## tetragonal KCu$_{4}$Br$_{5}$ (space group I$\bar{4}$, No. 82)
r²SCAN+rVV10 results
heat of formation: -0.6 eV/atom

## orthorhombic K$_{3}$Au$_{5}$Pb (space group Imma, No. 74)
r²SCAN results
total magnetic moment per atom: 0.0 Bohr magnetons per atom

## monoclinic BaFeAs$_{2}$ (space group P2$_{1}$/m, No. 11)
PBE results
density: 5.94 g/cc
energy relative to competing phases: 51 meV per atom
cohesive energy (E$_{coh}$): 3.81 eV/atom
N(E$_{F}$): 0.19 per eV per atom

## orthorhombic GaRhI$_{6}$ (space group F222, No. 22), gap: HSE06, wavelength: 589, thickness: 500
r²SCAN+D4 results
calculated E$_{P}$ at the smallest direct gap: 0.04 eV

## U4O11 (space group Cmmm)
r²SCAN+U results
maximum atomic magnetic moment μ$_{max}$: 0.88 μ_B
saturation magnetization: 0.00 T
min(E$_{non}$-FM) − E$_{FM}$: -10 meV per magnetic atom

## Pb6Mg2Ge11O30 (space group P3)
r²SCAN+rVV10 results
density: 6.79 g/cc
energy relative to competing phases: 26 meV per atom

## rhombohedral Ba$_{3}$Sc$_{4}$O$_{9}$ (space group R$\bar{3}$m, No. 166)
r²SCAN results
density: 5.30 g/cc
energy relative to competing phases: -20 meV per atom
cohesive energy (E$_{coh}$): 6.51 eV/atom

## tetragonal CaCoN (space group P4$_{2}$/mmc, No. 131)
PBEsol results
maximum atomic magnetic moment μ$_{max}$: 0.82 μ_B
saturation magnetization: 0.00 T
absolute value of the spin polarization at E$_{F}$: 0.0 %
min(E$_{non}$-FM) − E$_{FM}$: -37 meV per magnetic atom

## Pd5CdSe (space group P4/mmm)
r²SCAN results
bulk modulus: 145 GPa

## orthorhombic VRe$_{2}$C$_{2}$ (space group Cmcm, No. 63)
r²SCAN results
atomic volume: 11 Å³ per atom

## rhombohedral Rb$_{2}$SmScTe$_{4}$ (space group R$\bar{3}$m, No. 166)
PBEsol results
density: 5.18 g/cc

## K2IrBr6 (space group I4/m)
r²SCAN+rVV10 results
calculated smallest direct band-gap energy E$_{g}$,dir: 0.30 eV

## WOCl2 (space group P42/mcm)
HSE06 results
E$_{g}$ (HSE06): 0.37 eV

## cubic AcRhTe (space group P2$_{1}$3, No. 198)
r²SCAN+rVV10 results
total magnetic moment per atom: 0.0 Bohr magnetons per atom

## monoclinic Cs$_{2}$CuHg$_{2}$O$_{4}$ (space group P2$_{1}$/m, No. 11)
r²SCAN+rVV10 results
density: 6.65 g/cc
cohesive energy (E$_{coh}$): 2.92 eV/atom
N(E$_{F}$): 0.093 per eV per atom

## triclinic KClO$_{4}$·H$_{2}$O (space group P1, No. 1), start: r²SCAN
GW (G0W0@r²SCAN) results
calculated E$_{g}$: 9.7 eV

## tetragonal YbPo$_{2}$ (space group I4/mcm, No. 140)
r²SCAN results
heat of formation: -1.0 eV/atom

## monoclinic BaCuN (space group C2/c, No. 15)
r²SCAN results
density: 5.76 g/cc
energy relative to competing phases: -40 meV per atom
cohesive energy (E$_{coh}$): 4.06 eV/atom
N(E$_{F}$): 0.02 per eV per atom

## monoclinic LiAuI$_{4}$ (space group P2$_{1}$/c, No. 14)
HSE06+D3 results
total magnetic moment per atom: 0.0 Bohr magnetons per atom

## hexagonal PaU$_{3}$Sb$_{5}$ (space group P6$_{3}$/mcm, No. 193)
r²SCAN+rVV10 results
remark: the magnetic order is undecided
maximum atomic magnetic moment μ$_{max}$: 2.60 μ_B
saturation magnetization: 0.16 T
absolute value of the spin polarization at E$_{F}$: 46 %
min(E$_{non}$-FM) − E$_{FM}$: 0.0 meV per magnetic atom

## hexagonal Ti$_{2}$SnSb (space group P$\bar{6}$m2, No. 187)
r²SCAN results
density: 6.28 g/cc
energy relative to competing phases: 97 meV per atom
cohesive energy (E$_{coh}$): 4.16 eV/atom
N(E$_{F}$): 0.63 per eV per atom

## rhombohedral La$_{3}$SbO$_{3}$F$_{3}$ (space group R$\bar{3}$m, No. 166)
HSE06 results
calculated smallest direct band-gap energy E$_{g}$,dir: 2.48 eV

## hexagonal KVBr$_{3}$ (space group P6$_{3}$/mmc, No. 194)
r²SCAN+rVV10 results
total magnetic moment per atom: 0.0 Bohr magnetons per atom

## dinickel orthosilicate olivine
r²SCAN+U results
total magnetic moment per atom: 0.0 Bohr magnetons per atom

## cubic sodium thiochromite (space group Fd$\bar{3}$m, No. 227)
r²SCAN results
maximum atomic magnetic moment μ$_{max}$: 2.86 μ_B
saturation magnetization: 0.50 T
experiment: NaCrS2 (O3-type layered, rhombohedral, R-3m): ordered moment = 3 μB (for Cr, quoted experimental value)

## tetragonal NaMgCoH$_{4}$ (space group I4mm, No. 107), no spin
r²SCAN results
density: 2.91 g/cc
cohesive energy (E$_{coh}$): 2.55 eV/atom
N(E$_{F}$): 0.233 per eV per atom

## tetragonal NaTlMnI$_{4}$ (space group I$\bar{4}$, No. 82)
r²SCAN results
atomic volume: 48 Å³ per atom

## monoclinic lead(II) selenate (space group P2$_{1}$/c, No. 14)
DD-r²SCANH with spin-orbit coupling results
calculated E$_{g}$: 6.0 eV
experiment: band gap = 4.3 eV (powder, diffuse reflectance)

## trigonal yttrium oxyselenide (space group P$\bar{3}$m1, No. 164)
r²SCAN results
total magnetic moment per atom: 0.0 Bohr magnetons per atom

## rhombohedral BaIn$_{2}$As$_{2}$ (space group R$\bar{3}$m, No. 166)
PBE results
density: 5.51 g/cc
energy relative to competing phases: -20 meV per atom
cohesive energy (E$_{coh}$): 3.12 eV/atom
N(E$_{F}$): 0.005 per eV per atom

## HgOs2O6 (space group Fd-3m)
r²SCAN results
heat of formation: -0.9 eV/atom

## CsRb2Au3Bi2 (space group P63/mmc)
HSE06 results
calculated E$_{g}$: 0.8 eV